Simulation summary

compound, space group, system, experiment, functional, remark, result
EuCd2P2, "P-3m1, no. 164", -, -, vdW-DF-cx, -, cell volume per atom 22 Å3/atom
phenacite-type Ge3N4, -, -, -, "PET-OMATPES (a learned potential that was trained on r2SCAN), at its own relaxed structure and not DFT's", -, cell volume per atom 12 Å3/atom
Ce3Pd3Bi4, "I-43d, no. 220", -, -, r2SCAN meta-GGA, -, longitudinal sound speed cl 3.19 km/s; transverse speed of sound 1.57 km/s; TD 178 K
rhombohedral Sb, -, -, "bulk modulus 40.43 GPa (298 K, isothermal)", "r2SCAN+D3, Reuss's bound, as under hydrostatic pressure", -, B0 36 GPa
Cr2GaC, "P63/mmc, no. 194", -, -, SCAN, in its own antiferromagnetic order, magnetic moment per atom 0.0 μB/atom
hexagonal La2O2S, -, -, "formation enthalpy -1724 kJ/mol, or -3.573 eV/atom (powder, average of compiled experimental values)", RPBE, -, heat of formation -3.0 eV per atom
Tl4Ta2S11, "P-1, no. 2", -, -, r2SCAN meta-GGA, -, heat of formation -0.7 eV per atom
defect pyrochlore AgSbO3, -, r²SCAN-relaxed geometry, "band gap 2.3 eV (powder, spectroscopic ellipsometry)", HISS, -, calculated minimum direct band gap 3.14 eV